We ran SG4 on the tin lead selenide Sn<sub>4</sub>PbSe<sub>5</sub> (I4/m, #87) (+1.2% uniaxial strain along [100]) and found that its V/N is 27 Å³/atom.

When the magnesium cobalt aluminum silicide Mg<sub>4</sub>Co<sub>8</sub>Al<sub>3</sub>Si (Pm-3m, #221) is calculated with SevenNet-l3i5 (machine-learned potential), the V/N is 12 Å³/atom.

When the palladium thallium antimonide Pd<sub>6</sub>TlSb (P4/mmm, #123) is calculated with PET-OMAD-S (machine-learned potential), the V/N is 16 Å³/atom.

We ran optB88-vdW on CMo<sub>2</sub>NTi<sub>2</sub> (Imm2, #44) (-3% biaxial strain in the (100) plane) and found that its V/N is 12 Å³/atom.

When the calcium magnesium platinum germanide Ca<sub>2</sub>MgPt<sub>4</sub>Ge<sub>3</sub> (P-4m2, #115) (-1% biaxial strain in the (110) plane) is calculated with PET-OMat-S (machine-learned potential), the V/N is 19 Å³/atom.

We ran r²SCAN+rVV10 on C<sub>3</sub>Ge<sub>3</sub>Si<sub>2</sub> (P-6m2, #187) and found that its V/N is 18 Å³/atom.

When MnPb<sub>3</sub>S<sub>2</sub>Te<sub>2</sub> (R-3m, #166) is calculated with PET-OMat-S (machine-learned potential), the V/N is 28 Å³/atom.

We ran DFT-PBEsol on marcasite iron disulphide and found that its V/N is 13 Å³/atom. As measured, FeS2 (Pnnm) has a volume of 13.61 Å³/atom (diffraction).

When C<sub>4</sub>H<sub>12</sub>Al<sub>2</sub>B<sub>12</sub>Cl<sub>12</sub> (P2<sub>1</sub>/c, #14) is calculated with HSE06+D3, the V/N is 16 Å³/atom. Experiment gives it a volume of 15.47 Å³/atom (100 K, diffraction).

We ran DFT-r2SCAN on Rh5AgP (P4/mmm) and found that its V/N is 14 Å³/atom.

We ran DFT-PBEsol on Bi<sub>4</sub>Ga<sub>7</sub>P<sub>2</sub>Sb (R3m, #160) and found that its V/N is 28 Å³/atom.

We ran DFT-r2SCAN on In2Si2O7 (C2/m) and found that its V/N is 12 Å³/atom. When it is measured, the volume is 11.89 Å³/atom (300 K, diffraction).

We ran CHGNet 0.3.0 (machine-learned potential) on the strontium molybdenum oxide Sr<sub>2</sub>MoO<sub>5</sub> (C2, #5) and found that its V/N is 18 Å³/atom.

When α-oxygen (O) is calculated with rVV10, the V/N is 17 Å³/atom.

We ran HSE12s on SrNiCuZn (R3m) and found that its V/N is 20 Å³/atom.

When the Nb-V-Rh compound Nb<sub>4</sub>VRh<sub>5</sub> (P4/mmm, #123) is calculated with DFT-r2SCAN, the V/N is 15 Å³/atom.

We ran r²SCAN+SOC on the tungsten silicide W<sub>3</sub>Si<sub>2</sub> (P4/mbm, #127) (-1% biaxial strain in the (001) plane) and found that its V/N is 14 Å³/atom.

When the Ir-Ni-Au compound IrNi<sub>6</sub>Au (P4/mmm, #123) is calculated with DFT-HSE06, the V/N is 13 Å³/atom.

When Kr (krypton) (Im-3m, #229) is calculated with r²SCAN+D3(BJ), the V/N is 46 Å³/atom.

When cubic cesium lead trichloride (Pm-3m, #221) (+2% uniaxial strain along [110]) is calculated with DFT (LDA), the V/N is 33 Å³/atom. In the lab, unstrained CsPbCl3 (Pm-3m) shows a volume of 35.22 Å³/atom (diffraction).

When the titanium platinum oxide TiPtO<sub>4</sub> (C2/m, #12) is calculated with SCAN+rVV10, the V/N is 12 Å³/atom.

When the Cd-Ir-Au-In compound Cd<sub>4</sub>IrAuIn<sub>2</sub> (P-6m2, #187) is calculated with DFT-PBEsol, the V/N is 20 Å³/atom.

We ran PBEsol+D3(BJ) on wurtzite-derived Mg<sub>2</sub>N<sub>3</sub>Sb (Cmc2<sub>1</sub>, #36) and found that its V/N is 14 Å³/atom.

When URe2 (Cmcm) is calculated with DFT-PBEsol, the V/N is 18 Å³/atom. As measured, it has a volume of 18.12 Å³/atom (diffraction).

When ordered NbCoSi<sub>0.5</sub>Ge<sub>0.5</sub> (P-4m2, #115) (+2.4% uniaxial strain along [001]) is calculated with MS-PBEl, the V/N is 15 Å³/atom.

When orthorhombic copper zinc silicon selenide (at 2 GPa) is calculated with DFT-PBEsol, the V/N is 20 Å³/atom.

When the Cu-Au-Pd compound Cu<sub>3</sub>AuPd<sub>6</sub> (C2, #5) is calculated with SevenNet-l3i5 (machine-learned potential), the V/N is 15 Å³/atom.

When FeOPdTe (Pmmn, #59) (spins parallel) is calculated with DFT-PBEsol, the V/N is 16 Å³/atom.

We ran DFT-PBEsol on the Pd-Al compound Pd<sub>7</sub>Al (I4/mmm, #139) (-0.8% biaxial strain in the (001) plane) and found that its V/N is 14 Å³/atom.

We ran BEEF-vdW on the Y-Sc-Ir compound YSc<sub>4</sub>Ir<sub>5</sub> (P4/mmm, #123) (+2.4% biaxial strain in the (001) plane) and found that its V/N is 18 Å³/atom.

We ran PET-MAD-S 1.6 (machine-learned potential) on Y2Ir6B (Fm-3m) (+1% biaxial strain in the (001) plane) and found that its V/N is 16 Å³/atom.

We ran DFT-r2SCAN on AgAlS<sub>2</sub> (silver aluminum disulfide) (P3m1, #156) (+1% uniaxial strain along [11-20]) and found that its V/N is 18 Å³/atom. In experiments on unstrained AgAlS2 (P3m1), the volume is 18.14 Å³/atom (diffraction).